Calculated properties

Compound  Space group  Case  lab value  Method  Remark  Result
LaPt3Si  P4mm  -  -  r2SCAN meta-GGA  -  shear modulus μ 57 GPa; Young's modulus (Y) 153 GPa
CuAsTe  Pnma  -  -  r2SCAN meta-GGA  -  heat of formation -0.07 eV atom⁻¹
Hg₃BeSe₄  P4̄3m  -  -  r2SCAN meta-GGA  -  magnetic moment per atom 0.00 μ_B/atom
Ag₂ZnSiO₄  Pc  bands: hse06, direction: fastest, kelvin: 300, field: 100, length: 50, deformation: 1.83  -  ensemble Monte Carlo (on r2SCAN's valleys corrected by HSE06, with an input set by hand)  with an input chosen by hand  electron vd,max 2.00 10⁷ cm/s; electric field to reach 90% of the maximum electron drift velocity 290 kV/cm; electron drift velocity vd at E = 100 kV/cm 0.84 10⁷ cm/s; mean electron energy ⟨E⟩ (F = 100 kV/cm) 0.055 eV; average electron transit velocity for the first 50 nm traveled in a 100 kV/cm field 0.80 10⁷ cm/s; electron drift mobility in the field direction from Monte Carlo simulation 110 cm² V⁻¹ s⁻¹
HfZr4C4  C2/m  (31-2) surface  -  r2SCAN meta-GGA  -  surface energy γ 1.82 J/m2
M'-yttrium tantalate  -  -  formation enthalpy -2067 kJ/mol (M' monoclinic, powder, 298 K, oxide melt solution calorimetry with literature oxide enthalpies)  r2SCAN meta-GGA  -  heat of formation -3.56 eV atom⁻¹
Sc₂SiSe  I4₁/amd  temperature: 300  -  Boltzmann equation in r2SCAN  without scattering by electrons; metallic, and in good metals electrons carry most of the heat; the lattice part leaves out scattering by electrons, so may be too high  direction-averaged lattice contribution to the thermal conductivity at 300 K from Boltzmann transport theory at the r2SCAN level 21.26 W m-1 K-1; κ_lat along the lowest-conductivity axis (T = 300 K, BTE, r²SCAN) 16.22 W m-1 K-1; ratio of maximum to minimum directional lattice thermal conductivity at 300 K from the Boltzmann transport equation with the r2SCAN functional 1.47
Mn2Pd4InSb  P4/mmm  -  -  r2SCAN meta-GGA  -  magnetic moment per atom 1.10 μ_B/atom